Simulation summary

Task: estimate the GGA-PBE result for CrWGe2Si2 (Amm2, No. 38) (-1% (100) biaxial strain).
Answer: volume 13.6 Å³/atom

Q: What does GGA-PBEsol give for NaCl-type HfC (+0.5% uniaxial deformation along [001])?
A: The volume is 12.3 Å³/atom.

Q: What does GGA-PBEsol give for ordered Si0.5Ge0.5 (P-6m2, No. 187)?
A: The volume is 21.2 Å³/atom.

Q: What does r²SCAN give for ordered BaTi0.5Zr0.5O3 (P4/mmm, No. 123)?
A: The volume is 13.8 Å³/atom.

Q: What does MACE-MPA-0 (machine-learned potential) give for Y2MnTiO6 (P4/mmm)?
A: The volume is 11.9 Å³/atom.

Task: estimate the GGA-PBEsol result for Sc4Y3N7 (R3m, No. 160).
Answer: volume 12.5 Å³/atom

Q: What does GGA-PBEsol give for Mo3NbN4 (P2/m, No. 10)?
A: The volume is 10.0 Å³/atom.

Task: estimate the EAM (force field) result for ordered W0.875Mo0.125 (P-4m2, No. 115) (+1% uniaxial deformation along [110]).
Answer: volume 16.7 Å³/atom

Task: estimate the GGA-PBEsol result for ordered Hf0.5Zr0.5O2 (P21/m, No. 11) (+1.6% (001) biaxial strain).
Answer: volume 11.2 Å³/atom

Q: What does r²SCAN give for HfTi2O5 (Cm, No. 8) (+1.2% (001) biaxial strain)?
A: The volume is 11.9 Å³/atom.

Task: estimate the GGA-PBEsol result for cubic MoSrO3 (Pm-3m, No. 221).
Answer: volume 12.3 Å³/atom

In the lab, Fe (Fm-3m) shows a volume of 11.58 Å³/atom (diffraction).
Q: What does GGA-PBEsol give for Fe (Fm-3m, No. 225)?
A: The volume is 9.9 Å³/atom.